Bi2InS4I [C2/m] | HSE06 hybrid DFT | calculated band gap: 2.0 eV
Sr3Bi2O [Pbam], (010) surface | r2SCAN meta-GGA | surface energy: 0.5 J/m2
Co5 Fe2 [C2/m, monoclinic] | r2SCAN meta-GGA | elongation of the equilibrium shape: 1.01 | flatness of the equilibrium shape: 1.02 | mean surface energy of the equilibrium shape: 2.626 J/m² | formation energy of a 5 nm particle: 0.119 eV per atom | sphericity of the equilibrium shape: 0.94
Mo1 P1 Ru1 [Pnma, orthorhombic] | linear response in LDA | largest Stoner factor: 0.72
Ag1 Ca2 Ga7 [P-4m2, tetragonal], (112) face | r2SCAN meta-GGA | work function: 4.0 eV
O32 Pb16 Sn1 Ti7 [Cm, monoclinic] | r2SCANh | volume: 18 Å³/atom
Au2 Cs2 S4 Sn1 [Fddd, orthorhombic] | r2SCAN+rVV10 | formation energy: -0.8 eV/atom
BaNiSi2 [Cmcm] | r2SCAN meta-GGA | density: 5.22 g/cm³ | energy above competing phases: -25 meV/atom | cohesive energy: 4.57 eV/atom | states at Fermi level: 0.35 per eV per atom
Sc3Hf3N5 [Cm] | r2SCAN meta-GGA | formation energy: -1.9 eV/atom
Cs2 Li1 O4 V1 [Cmc2_1, orthorhombic] | HSE06 hybrid DFT | calculated band gap: 5.6 eV [measured: optical gap 3.7 eV (at an unstated temperature, by diffuse reflectance, on a polycrystalline sample)]
O4 Sn1 Zr1 [P2/c, monoclinic] | the study of doping limits (r2SCAN, against HSE06's band edges) | p-type doping limit above the valence-band top: 1.28 eV | n-type doping limit below the conduction-band bottom: 0.49 eV | lower doping limit: 0.49 eV
Ca8Y [I4/mmm] | DFT (PBEsol) | volume: 39 Å³/atom